PET-OMAD-S (machine-learned potential) gives WMoRu2 in No. 139 a ΔHf of 0.1 eV per atom.
rev-vdW-DF2 predicts that Rb2PdOSe in No. 44 (under +1.8% shear between [010] and [001]) has a calculated band gap of 0.8 eV.
DFT (r2SCAN) gives BaYF5 in No. 123 ((001) in-plane biaxial strain of -1.5%) (remark: without LO-TO splitting) a top zone-centre optical mode of 437 cm-1.
evGW0@r²SCAN predicts that AgAlP2Se5S in P1 has a calculated band gap of 2.6 eV.
DFT (r2SCAN) predicts that SrCaGe2 in Amm2 has a cell volume per atom of 27 Å³ per atom.
r²SCAN+rVV10 predicts that BiPTe2Br2 in No. 6 has a calculated band gap of 0.6 eV.
AM05+U predicts that Sc2CdO4 in No. 160 has a hole conductivity effective mass (directional harmonic mean) of 1.453 mₑ.
PET-OMat-S (machine-learned potential) predicts that TiRu3 in No. 221 (remark: without LO-TO splitting) has a top zone-centre optical mode of 223 cm-1.
HSE03 predicts that Ta4Re in No. 166 has a calculated band gap of 0.0 eV.
PET-OMAD-S (machine-learned potential) gives TiMo3N4 in No. 187 (remark: without LO-TO splitting) a top zone-centre optical mode of 655 cm-1.
AM05 predicts that Y2Sc2AlN5 in R-3m has a cell volume per atom of 12 Å³ per atom.
hybrid DFT (HSE06) predicts that TiPt2Ni in No. 123 has a calculated band gap of 0.0 eV.
DFT-PBEsol gives AgSn2 in No. 140 (remark: without LO-TO splitting) a top zone-centre optical mode of 165 cm-1.
DFT (r2SCAN) gives Cs2Ga2As2O in No. 12 (under +4.5% shear between [100] and [010]) a calculated direct gap Eg,dir of 1.387 eV.
Experimentally, LaFeO3 (Pnma) has a volume of 12.14 Å³/atom (275 K, diffraction). DFT (r2SCAN) gives rhombohedral lanthanum orthoferrite in No. 167 a cell volume per atom of 12 Å³ per atom.
As measured, unstrained CdS (wurtzite, P63mc) has a band gap of 2.42 eV (at Γ). rSCAN gives NaCl-type cadmium(II) sulfide ((111) plane strained biaxially by +3%, remaining dimensions unchanged) a calculated band gap of 0.5 eV.